First-principles data

ZnB2O4 [C2/c] / r²SCAN / vibrational free energy (50 K): 111 meV/atom / vibrational free energy (100 K): 111 meV/atom / vibrational free energy (200 K): 106 meV/atom / vibrational free energy (298 K): 97 meV/atom / vibrational free energy (600 K): 41 meV/atom / vibrational free energy (1000 K): -81 meV/atom
ZrPN3 [C2/c] / r²SCAN / isochoric specific heat at 298 K: 0.475 J/(g K)
Bi2(SeO3)3 [P21/c], at 300 K / r²SCAN / frequency below which heat is carried (50%): 25 cm-1 / frequency below which heat is carried (90%): 116 cm-1
RbCrV₂O₇ [No. 13], evaluated at temperature T = 300 K / r2SCAN+U / median speed (heat carriers along the best direction): 2.1 km/s / median lifetime (heat carriers along the best direction): 4.8 ps
hexagonal La₂O₂S / r²SCAN (remark: without LO-TO splitting) / top optical phonon: 408 cm-1
OsSbS [P21/c] / r²SCAN / highest phonon frequency: 430 cm-1 / mean phonon frequency: 224 cm-1 / Debye temperature of the mean phonon frequency: 429 K / widest phonon gap: 64 cm-1 / zero point energy: 41.6 meV/atom / isochoric specific heat at 298 K: 0.195 J/(g K)
ZnHfF₆ [No. 225], electrons in the conduction band / r2SCAN+SOC / Seebeck coefficient at 900 K (doping 1e+18 per cm³): -570 μV/K / Seebeck coefficient at 900 K (doping 1e+19 per cm³): -373 μV/K / Seebeck coefficient at 900 K (doping 1e+20 per cm³): -187 μV/K / Seebeck coefficient at 900 K (doping 1e+21 per cm³): -52 μV/K
Ba₃In₂P₄ [No. 15], electrons in the conduction band / r2SCAN+SOC / highest power factor over relaxation time (300 K): 19 ×10¹⁰ W/(m K² s) / highest power factor over relaxation time (600 K): 35 ×10¹⁰ W/(m K² s) / highest power factor over relaxation time (900 K): 43 ×10¹⁰ W/(m K² s)
Ni3TeO8 [P2] / r2SCAN+U (remark: may be too low, without LO-TO splitting) / highest phonon frequency: 727 cm-1
CuAuAl₂O₄ [No. 187], valence-band holes / r2SCAN+SOC (remark: The undoped crystal's own electrons and holes change the coefficient by 10 μV/K or more up to 10¹⁸ per cm³ at 900 K, and the second set's often at heavier doping and lower temperature too. Those values hang on the gap, and on giving electrons and holes the same relaxation time. r2SCAN usually makes a gap too narrow. HSE06 gives these bands a gap of 2.11 eV) / Seebeck coefficient at 600 K (doping 1e+18 per cm³): 725 μV/K / Seebeck coefficient at 600 K (doping 1e+19 per cm³): 527 μV/K / Seebeck coefficient at 600 K (doping 1e+20 per cm³): 331 μV/K / Seebeck coefficient at 600 K (doping 1e+21 per cm³): 153 μV/K
Mg₆Ge₂Si [No. 71], evaluated at temperature T = 600 K / r²SCAN / lattice thermal conductivity within one 100 nm grain (a): 2.9 W/(m K) / lattice thermal conductivity within one 100 nm grain (b): 2.8 W/(m K) / lattice thermal conductivity within one 100 nm grain (c): 2.5 W/(m K)
Ti₂Ag [No. 139] / r²SCAN / highest phonon frequency: 296 cm-1 / mean phonon frequency: 179 cm-1 / Debye temperature of the mean phonon frequency: 344 K / widest phonon gap: 0 cm-1 / zero point energy: 33.3 meV/atom / isochoric specific heat at 298 K: 0.342 J/(g K)
Cu₂CdSnTeSe₃ [No. 8], evaluated at temperature T = 300 K / r2SCAN+rVV10 / frequency below which heat is carried (50%): 27 cm-1 / frequency below which heat is carried (90%): 67 cm-1
bixbyite Lu₂O₃ / r²SCAN / mean linear thermal expansion (100 K): 2.2 ppm/K / mean linear thermal expansion (200 K): 4.8 ppm/K / mean linear thermal expansion (300 K): 6.2 ppm/K / mean linear thermal expansion (400 K): 6.8 ppm/K / mean linear thermal expansion (500 K): 7.2 ppm/K / mean linear thermal expansion (700 K): 7.5 ppm/K; vs measured: linear thermal expansion coefficient 7.8 10⁻⁶/K (293 to 1273 K)
CaB₆ [No. 221] / r²SCAN (remark: may be too low, without LO-TO splitting) / highest phonon frequency: 1282 cm-1
Li₅ReN₄ [No. 59], evaluated at temperature T = 600 K / r²SCAN / lattice thermal conductivity within one 100 nm grain (a): 3.1 W/(m K) / lattice thermal conductivity within one 100 nm grain (b): 3.1 W/(m K) / lattice thermal conductivity within one 100 nm grain (c): 2.9 W/(m K)
Cu₂MoO₅ [No. 12] / r²SCAN (remark: without LO-TO splitting) / top optical phonon: 934 cm-1
TeO₃ [No. 167], valence-band holes / r2SCAN+SOC / highest power factor over relaxation time (300 K): 22 ×10¹⁰ W/(m K² s) / highest power factor over relaxation time (600 K): 41 ×10¹⁰ W/(m K² s) / highest power factor over relaxation time (900 K): 48 ×10¹⁰ W/(m K² s)
MoO₃ [No. 129] / HSE06+SOC / undoped Seebeck coefficient with scattering by density of states (600 K): -717 μV/K / undoped Seebeck coefficient with scattering by density of states (900 K): -499 μV/K
CHKN2 [P212121] / r2SCAN and r2SCAN+rVV10 / largest Pockels coefficient: 0.34 pm/V / largest n3r: 1.39 pm/V / largest n3r over the permittivity along the field: 0.25 pm/V
orthorhombic CdP₂ / r²SCAN / compliances at 0 K (S11): 13.2 1/TPa / compliances at 0 K (S22): 16.4 1/TPa / compliances at 0 K (S33): 16.4 1/TPa / compliances at 0 K (S12): -4.75 1/TPa / compliances at 0 K (S13): -4.11 1/TPa / compliances at 0 K (S23): -5.89 1/TPa
black P / r2SCAN+rVV10 / highest phonon frequency: 477 cm-1 / mean phonon frequency: 293 cm-1 / Debye temperature of the mean phonon frequency: 563 K / widest phonon gap: 74 cm-1 / zero point energy: 54.6 meV/atom / isochoric specific heat at 298 K: 0.667 J/(g K); vs measured: Debye temperature 306 K (single crystal, calorimetric, relaxation calorimetry)
KSr(CO₃)F [No. 187] / r²SCAN / strongest infrared line: 1441 cm-1 / strongest infrared line's intensity: 2346 km/mol / total infrared intensity: 3287 km/mol / highest polar longitudinal frequency: 1519 cm-1
YPO₄ [No. 14], valence-band holes / r2SCAN+SOC (remark: The holes are so heavy that they may hop rather than move in bands, which the calculation assumes) / Seebeck coefficient at 300 K (doping 1e+18 per cm³): 732 μV/K / Seebeck coefficient at 300 K (doping 1e+19 per cm³): 533 μV/K / Seebeck coefficient at 300 K (doping 1e+20 per cm³): 336 μV/K / Seebeck coefficient at 300 K (doping 1e+21 per cm³): 141 μV/K
Ca3Sc2(SeO3)6 [R-3c], at 600 K / r²SCAN / frequency below which heat is carried (50%): 46 cm-1 / frequency below which heat is carried (90%): 116 cm-1
BaFe2Se3 [Pm] / r2SCAN+rVV10 / rms displacement at 298 K (Ba, a): 0.177 Å / rms displacement at 298 K (Ba, b): 0.118 Å / rms displacement at 298 K (Ba, c): 0.146 Å / rms displacement at 298 K (Fe, a): 0.114 Å / rms displacement at 298 K (Fe, b): 0.095 Å / rms displacement at 298 K (Fe, c): 0.115 Å
monoclinic Sr₂CoWO₆ / r2SCAN+U / vibrational free energy (50 K): 59 meV/atom / vibrational free energy (100 K): 57 meV/atom / vibrational free energy (200 K): 45 meV/atom / vibrational free energy (298 K): 25 meV/atom / vibrational free energy (600 K): -73 meV/atom / vibrational free energy (1000 K): -259 meV/atom
BaIn2Te4 [Cccm] / r2SCAN+rVV10 / energy of formation: -1.0 eV/atom
Zn₂P₂S₇ [No. 5] / r²SCAN (remark: signs depend on the cell's orientation) / piezoelectric stress coefficient (e34): -0.10 C/m² / piezoelectric stress coefficient (e36): -0.05 C/m²
BiMnO₃ [No. 15], evaluated at temperature T = 300 K / r2SCAN+U / frequency below which heat is carried (50%): 43 cm-1 / frequency below which heat is carried (90%): 215 cm-1
CaCr₂O₄ [No. 59] / r2SCAN+U / rms displacement at 298 K (O, a): 0.068 Å / rms displacement at 298 K (O, b): 0.070 Å / rms displacement at 298 K (O, c): 0.066 Å
AgFeS2 [I-42d] / r2SCAN and HSE06 / strongest infrared line: 359 cm-1 / strongest infrared line's intensity: 528 km/mol / total infrared intensity: 1421 km/mol / highest polar longitudinal frequency: 412 cm-1